DFT results

## α-Hf, -0.5% biaxial strain in the (10-10) plane
GGA-PBEsol results
calculated band gap E_g: 0.00 eV
experiment: unstrained Hf (P63/mmc): band gap = 0 eV (a metal, no gap)

## ordered Ga0.25Al0.75Sb (space group P-4m2, #115)
sX-LDA results
calculated band gap E_g: 1.13 eV

## SnMoTi2 (space group P4/mmm, #123)
r²SCAN results
calculated band gap E_g: 0.00 eV

## Ti2Hf2C3 (space group I4/mmm, #139)
r2SCAN+SOC results
calculated band gap E_g: 0.00 eV

## NiCdC2O6 (space group R-3, #148), -1% biaxial strain in the (0001) plane
sX-LDA results
calculated band gap E_g: 5.37 eV

## ordered Sc0.2Al0.8N (space group I-4m2, #119), -2.25% uniaxial strain along [100]
r2SCANh results
calculated band gap E_g: 3.69 eV
experiment: Sc0.2Al0.8N (wurtzite, P63mc): band gap = 5.4 eV (film, optical absorption)

## LaTi2Si2N (space group I4/mmm)
HSE results
calculated band gap E_g: 0.00 eV

## pyrochlore Ti2Lu2O7 (space group Fd-3m, #227)
DFT-LDA results
calculated band gap E_g: 2.50 eV

## Nb2Ru6B (space group Fm-3m)
HSE results
calculated band gap E_g: 0.00 eV

## MgNi2IrB (space group P4/mmm, #123), on the lattice of IrNi2InB
HSE results
calculated band gap E_g: 0.00 eV

## Pb2BeMgP2As2 (space group P1, #1)
HISS+SOC results
calculated band gap E_g: 0.87 eV

## InScCu2S3Te (space group P1, #1)
HSE results
calculated band gap E_g: 1.96 eV

## InTlSeBr6 (space group I-4, #82)
HSE results
calculated band gap E_g: 2.52 eV

## ordered In0.5Ga0.5As0.25P0.5Sb0.25 (space group P2, #3), -1% biaxial strain in the (100) plane
HISS results
calculated band gap E_g: 1.04 eV

## zinc-blende InN
revM06 results
calculated band gap E_g: 2.03 eV
experiment: band gap = 0.61 eV (zincblende, direct)

## K2SnHfTe3Se (space group Pm)
DFT-LDA results
calculated band gap E_g: 0.19 eV